Within r2SCAN shifted to the HSE06 gap, Na2CeS3 (C2/m) is found to have a refractive index at 589 nm normal to the ab plane of 2.43, a refractive index nb at 589 nm of 2.70 and a refractive index n along [100] at λ = 589 nm of 2.73.
NdCuGa3 (#107) was studied in r²SCAN, where its heat of formation equals -0.59 eV per atom.
CuAu2Zn (#119) was studied in r²SCAN, where its absorptive part of the interband relative permittivity at 0.5 eV equals 57, its absorptive part of the interband relative permittivity at 0.75 eV equals 36, its absorptive part of the interband relative permittivity at 1 eV equals 24, its absorptive part of the interband relative permittivity at 1.25 eV equals 12, its absorptive part of the interband relative permittivity at 1.5 eV equals 7.0 and its absorptive part of the interband relative permittivity at 2 eV equals 4.1.
Within r²SCAN, La3Cu2Sn4 (#12) is found to have a 5s-projected electron count per Sn site in the occupied bands of 1.3, a centre of gravity of the occupied Sn 5s states with respect to the Fermi energy of -7.68 eV, a 5p-projected electron count per Sn site in the occupied bands of 3.0 and a centre of gravity of the occupied Sn 5p states with respect to the Fermi energy of -2.40 eV.
Within r2SCAN with spin–orbit coupling, HfFe4Sb (#216) is found to have a spin-only saturation magnetization μ₀M_s of 1.21 T.
Pt2VS6 (#2) was studied in r2SCAN+rVV10, where its saturation magnetization equals 0.067 T.
CaVF4 (#15) was studied in r2SCAN+U shifted to the HSE06 gap, where its E_onset (direct absorption, α = 1/μm) equals 4.30 eV, its calculated excess of the optical onset over the energy gap equals 0.72 eV, its E_onset (direct absorption, α = 10/μm) equals 9.19 eV, its direct optical absorption coefficient α at λ = 589 nm equals 0.00 per μm and its theoretical maximum power conversion efficiency of a 0.5 μm thick solar cell from direct absorption equals 0.0 %.
Ba2AgAuSb2 (#187) was studied in r2SCAN+rVV10 (remark: metallic, and in good metals electrons carry most of the heat), where its Pugh ratio (K/G) equals 1.62, its vl equals 3.50 km s⁻¹, its shear wave velocity equals 2.04 km s⁻¹, its mean acoustic wave velocity equals 2.26 km s⁻¹, its Debye temp. equals 214 K and its minimum phonon thermal conductivity equals 0.43 W m-1 K-1.
Within r2SCAN+rVV10, BaRhIrSb2 (I-4m2) is found to have a wavelength of the reflectance dip of 450 nm and a reflectance at the local minimum of the reflection spectrum of 37 %.
C6H24Br2N4O2 (P21/c) was studied in r2SCAN+rVV10, where its magnitude of CQ(Br) equals 39.5 MHz and its position of the highest-frequency peak in the bromine NQR spectrum equals 21.1 MHz.
Within r²SCAN, TiTaCo2 (#123) is found to have a color coordinate L* of 75, a CIELAB a* of 1, a colour coordinate b* of -2 and a CIELAB chroma C* of 2.
Within r²SCAN, La2MgPd4Zn3 (P-4m2) is found to have a mean Bader charge on lanthanum atoms of 1.57 e, a mean Bader charge on magnesium atoms of 1.48 e, a mean Bader charge on palladium atoms of -1.13 e and a mean Bader charge on zinc atoms of -0.03 e.
Y3RuGa3 (#12) was studied in r²SCAN, where its average Bader volume per Y atom equals 17.2 Å³, its average Bader volume per Ru atom equals 24.9 Å³ and its average Bader volume per Ga atom equals 25.6 Å³.
As measured, Ba2ScTaO6 (Fm-3m) has a band gap of 4.66 eV (powder, diffuse reflectance). cubic double perovskite Ba2ScTaO6 was studied in HSE06, where its calculated band-gap energy equals 4.68 eV.
Within r2SCAN shifted to the HSE06 gap, SrPt2S4 (#11) is found to have a calculated excess of the optical onset over the energy gap of 0.29 eV, an E_onset (direct absorption, α = 10/μm) of 2.81 eV, a direct optical absorption coefficient α at λ = 589 nm of 0.00 per μm and a theoretical maximum power conversion efficiency of a 0.5 μm thick solar cell from direct absorption of 13.8 %.
Cs2Sc2HfSe6 (#12) was studied in r2SCAN+rVV10 shifted to the HSE06 gap, where its static index of refraction (electronic only) equals 2.44, its ion-clamped dielectric constant equals 5.95, its index of refraction at 589 nm equals 2.69, its Δn (long-wavelength limit) equals 0.206, its birefringence at 589 nm equals 0.354 and its E_onset (direct absorption, α = 1/μm) equals 2.79 eV.